PBEsol run on Mg3Au2In [Pmc21], Sn substituting for In, 1 in 4 finished: density of states within about 0.4 eV of the Fermi energy = 0.287 states/eV per atom
HISS run on MnPt5P [P4/mmm] finished: density of states within about 0.4 eV of the Fermi energy = 0.305 states/eV per atom, spin polarization P close to the Fermi level = 1.67 %, maximum local spin moment = 4.505 Bohr magnetons; vs observed: ordered moment = 3.051 μB (for Mn, 9 K, powder neutron diffraction)
PBEsol run on Sc5PdGa4 [P4/mmm], neutral Ga vacancy (8-fold site), 40-atom cell finished: density of states within about 0.4 eV of the Fermi energy = 0.594 states/eV per atom
HSE06 run on D022 VPt3, Sb_V defect, substitution level 1/8 finished: density of states within about 0.4 eV of the Fermi energy = 0.577 states/eV per atom, spin polarization P close to the Fermi level = 26.32 %, total magnetic moment per cell = 9.388 Bohr magnetons, maximum local spin moment = 1.938 Bohr magnetons
HSEsol run on orthorhombic Ni5Ge [Cmme] finished: density of states within about 0.4 eV of the Fermi energy = 0.381 states/eV per atom, spin polarization P close to the Fermi level = -29.48 %, maximum local spin moment = 0.895 Bohr magnetons
r2SCAN+rVV10 run on L12 VRh3 finished: density of states within about 0.4 eV of the Fermi energy = 0.660 states/eV per atom
PBEsol run on hexagonal Mg2CoAl3 [P63/mmc], V_Mg^{0} defect, supercell size: 36 atoms finished: density of states within about 0.4 eV of the Fermi energy = 0.536 states/eV per atom
rVV10+SOC run on tetragonal CaRhAl5 [P4/mmm], Na_Ca defect, substitution level 1/4 (remark: doubtful) finished: density of states within about 0.4 eV of the Fermi energy = 0.371 states/eV per atom
LDA run on rhombohedral Sc4C2Bi [R-3m], W_Sc defect (site 2 of 2), with 6.25% tungsten finished: density of states within about 0.4 eV of the Fermi energy = 0.649 states/eV per atom
r2SCAN run on ZrRhNiIn [F-43m], neutral Rh vacancy, 32-atom cell finished: density of states within about 0.4 eV of the Fermi energy = 0.718 states/eV per atom
PBEsol run on trigonal Nb3V2CN4 [P3m1], Nb_V^{0} defect (next to 3 C and 3 N), supercell size: 40 atoms finished: density of states within about 0.4 eV of the Fermi energy = 0.375 states/eV per atom
BEEF-vdW run on YIr4Ge6 [I-42m] finished: density of states within about 0.4 eV of the Fermi energy = 0.334 states/eV per atom
LDA+SOC run on tetragonal UAsTe [P4/nmm], P_Te defect, substitution level 1/8 finished: density of states within about 0.4 eV of the Fermi energy = 1.884 states/eV per atom, total magnetic moment per cell = 12.23 Bohr magnetons, maximum local spin moment = 1.526 Bohr magnetons, max. abs. orbital moment on a single atom = 2.579 Bohr magnetons
vdW-DF-C09 run on cubic Pd3TlH [Pm-3m] finished: density of states within about 0.4 eV of the Fermi energy = 0.138 states/eV per atom
r2SCAN+D3(BJ) run on tetragonal Zr4RhGa [I422], O_i^{0} defect, supercell size: 24 atoms finished: density of states within about 0.4 eV of the Fermi energy = 0.930 states/eV per atom
r2SCAN+D3(BJ) run on orthorhombic ZrMo2ReS8 [Pmm2] finished: density of states within about 0.4 eV of the Fermi energy = 0.388 states/eV per atom